First-principles data

Nb₄AgAlC₂ (P6̄m2); PBEsol; E_form: -0.44 eV atom⁻¹
ordered WSi₁.₅Ge₀.₅ (Amm2); r2SCAN; E_form: 0.12 eV atom⁻¹
KCdGeO₃F (P6̄m2); SevenNet-0 (machine-learned potential); mean atomic volume: 17.8 Å³/atom
NaScPb₂O₆ (R3); PBEsol; electron effective mass m*: 0.41 m_e
C₃S₈ (P1̄), at a pressure of 3 GPa; LDA; computed lowest direct band-gap energy E_dir: 1.205 eV
alpha-cesium lead bromide, uniaxially strained by +1% along [110], zero transverse strain; r2SCAN; hole effective mass (harmonic mean over directions): 0.183 m_e; total energy per atom referenced to zero strain: 0.339 meV/atom; applied uniaxial stress (σ > 0 for tension): 0.325 GPa [lab value: unstrained CsPbBr3 (Pnma): hole mass 0.26 m_e (angle-resolved photoelectron spectroscopy)]
Pb₃Si₄C₂Ge₅ (R3m); PET-OMAD-S (machine-learned potential); softest optical mode frequency at q = 0 (negative if unstable): 15.05 cm^-1
La₂NiGaO₆ (C2/m), ↑↓↑↓ spin stacking of (001) planes; r2SCAN; maximum site-projected spin moment: 0.888 Bohr magnetons; energy with respect to the ferromagnetically initialized state: 7.79 meV per Ni atom
Fe₄CoGa₅ (P4/mmm), -2% isotropic strain within the (001) plane; PBEsol; a-axis length: 2.794 Å; c: 14.61 Å; crystal density: 9.185 g/cm³; average distance from each atom to its closest neighbor: 2.456 Å; minimum first-shell coordination distance d_min of Co: 2.454 Å; maximum first-shell bond length around cobalt: 2.454 Å
Cs₂HfO₃ (Cmcm); PBEsol; softest optical mode frequency at q = 0 (negative if unstable): 36.71 cm^-1; relative permittivity εr (electronic contribution, averaged over directions): 3.598; directionally averaged long-wavelength refractive index: 1.897
Ga₅ScN₆ (Pmm2); PBEsol (remark: without LO-TO splitting); ω_max(Γ): 693 cm^-1
montroydite (mercury(II) oxide); HSE06+D3(BJ); computed band gap: 2.15 eV [lab value: band gap 1.9 eV (powder)]
BaPbNCl (Pmm2), at a pressure of 3 GPa; MACE-MPA-0 (machine-learned potential); mean atomic volume: 26.6 Å³/atom
Fe₈Ag (I4/mmm), -2.4% isotropic strain within the (001) plane; r2SCAN; average DOS within approximately ±0.2 eV of the Fermi level: 0.610 states/eV per atom; spin polarization around the Fermi energy: -58.70 %; maximum site-projected spin moment: 2.736 Bohr magnetons
In₄Ga₂N₃As₃ (P3m1), +2.25% isotropic strain within the (0001) plane; PBEsol; mean atomic volume: 20.3 Å³/atom
Nb₅Ir (C2/m); PBEsol; E_form: -0.25 eV atom⁻¹
Mg₂ZnAl₂ (P2/m); TM (remark: doubtful); average DOS within approximately ±0.2 eV of the Fermi level: 0.396 states/eV per atom
ordered K₀.₅Na₀.₅NbO₃ (Pmm2); HSE06; computed band gap: 3.29 eV
ordered Cd₀.₂Zn₀.₈Se₀.₆Te₀.₄ (Cm); PBEsol (remark: doubtful); hole effective mass (harmonic mean over directions): 0.190 m_e
WTa₃S₇Te (Pm); r2SCAN+rVV10; crystal density: 7.333 g/cm³; average distance from each atom to its closest neighbor: 2.470 Å; a-axis length: 5.777 Å; b-axis length: 3.336 Å; c: 12.67 Å; interaxial angle β in the conventional cell: 90.30 deg
Mg₃Nb₂O₈ (C2/m), -2% [100] uniaxial strain; HSE06; onset energy of strong light absorption (abs. coeff. 10/μm): 6.391 eV; reflectivity R(λ = 589 nm): 9.927 %; index of refraction at 589 nm: 1.920; optical extinction coefficient at a wavelength of 589 nm: 0.000; index of refraction at 193 nm: 2.689; optical extinction coefficient at a wavelength of 193 nm: 0.169
Ca3CdNb2O9 (P-3m1); PBEsol (remark: doubtful); hole effective mass (harmonic mean over directions): 1.199 m_e
Ba₃Ti₂O₇ (Imm2), -2% isotropic strain within the (010) plane; SG4; electron effective mass m*: 0.60 m_e
MgTe (magnesium telluride) (F4̄3m); MACE-MPA-0 (machine-learned potential); mean atomic volume: 34.1 Å³/atom [lab value: MgTe (P63mc): volume 33.00 Å³/atom (diffraction)]